* Cu2ScGaO4 [P-3m1]: SevenNet-l3i5+D3(BJ) (machine-learned potential) (remark: without LO-TO splitting) highest-frequency Γ mode without LO–TO splitting 749 cm⁻¹
* Pb3HfTi2O9 [Cmmm]: SevenNet-l3i5+D3(BJ) (machine-learned potential) (remark: without LO-TO splitting) highest-frequency Γ mode without LO–TO splitting 790 cm⁻¹
* TaVC2 [P-6m2]: PET-OMAD-S (machine-learned potential) (remark: without LO-TO splitting) highest-frequency Γ mode without LO–TO splitting 730 cm⁻¹
* YScInN3 [Imm2]: PBE (remark: without LO-TO splitting) highest-frequency Γ mode without LO–TO splitting 516 cm⁻¹
* rock-salt PbSe [Fm-3m]: PET-OMat-S (machine-learned potential) (remark: without LO-TO splitting) highest-frequency Γ mode without LO–TO splitting 25 cm⁻¹; vs observed: zone-centre TO phonon = 44 cm⁻¹ (300 K)
* ordered Cd0.75Zn0.25Te [Pm]: PET-MAD-S 1.6 (machine-learned potential) (remark: without LO-TO splitting) highest-frequency Γ mode without LO–TO splitting 171 cm⁻¹
* Ga5P4As [I-4m2]: PET-OMAD-S (machine-learned potential) (remark: without LO-TO splitting) highest-frequency Γ mode without LO–TO splitting 369 cm⁻¹
* Sr2CP2Cl2 [C2/m], biaxially strained by -2% in the (001) plane: PBE (remark: without LO-TO splitting) highest-frequency Γ mode without LO–TO splitting 1284 cm⁻¹
* Sn2SbI [P-6m2]: r2SCAN (remark: without LO-TO splitting) highest-frequency Γ mode without LO–TO splitting 142 cm⁻¹
* Ag2S [Cmcm]: RPBE (remark: without LO-TO splitting) highest-frequency Γ mode without LO–TO splitting 282 cm⁻¹
* Cd2AsCl [R-3m]: PET-OMAD-S (machine-learned potential) (remark: without LO-TO splitting) highest-frequency Γ mode without LO–TO splitting 160 cm⁻¹
* Cd3Sb2 [Pn-3m]: PET-OMat-S (machine-learned potential) (remark: without LO-TO splitting) highest-frequency Γ mode without LO–TO splitting 122 cm⁻¹
* ordered Mg0.5Zn0.5O [Cmmm], biaxially strained by +1.6% in the (001) plane: r2SCAN (remark: without LO-TO splitting) highest-frequency Γ mode without LO–TO splitting 602 cm⁻¹
* TaSiGe2 [P-4m2]: PBEsol (remark: without LO-TO splitting) highest-frequency Γ mode without LO–TO splitting 326 cm⁻¹
* Cu2InGaO4 [C2/m], pressure: 2.5 GPa: r2SCAN (remark: without LO-TO splitting) highest-frequency Γ mode without LO–TO splitting 711 cm⁻¹
* Li2IrCd [F-43m]: PBEsol (remark: without LO-TO splitting) highest-frequency Γ mode without LO–TO splitting 385 cm⁻¹
* B2 RuNb [Pm-3m]: LDA (remark: without LO-TO splitting) highest-frequency Γ mode without LO–TO splitting 131 cm⁻¹
* TiGeO4 [Cmmm], biaxially strained by -0.8% in the (001) plane: PBE (remark: without LO-TO splitting) highest-frequency Γ mode without LO–TO splitting 786 cm⁻¹
* RbYOSe [Pmm2]: PBE (remark: without LO-TO splitting) highest-frequency Γ mode without LO–TO splitting 400 cm⁻¹
* BaSrHf2O6 [Fm-3m]: SevenNet-l3i5 (machine-learned potential) (remark: without LO-TO splitting) highest-frequency Γ mode without LO–TO splitting 812 cm⁻¹
* Hf3W3Al2C4 [P-3m1]: PBE (remark: without LO-TO splitting) highest-frequency Γ mode without LO–TO splitting 669 cm⁻¹
* zinc-blende CuCl [F-43m], +2% uniaxial strain along [001], other dimensions held: RPBE (remark: without LO-TO splitting) highest-frequency Γ mode without LO–TO splitting 94 cm⁻¹; vs observed: unstrained CuCl (F-43m): highest zone-centre phonon = 166 cm⁻¹ (4.2 K, inelastic neutron scattering)
* α-Ga2O3, biaxially strained by +2% in the (0001) plane: PBEsol (remark: without LO-TO splitting) highest-frequency Γ mode without LO–TO splitting 642 cm⁻¹; vs observed: Ga2O3 (corundum, R-3c): highest zone-centre phonon = 686.7 cm⁻¹ (film, Raman scattering)
* GaN [P-6m2]: optB88-vdW (remark: without LO-TO splitting) highest-frequency Γ mode without LO–TO splitting 707 cm⁻¹; vs observed: GaN (F-43m): highest zone-centre phonon = 552 cm⁻¹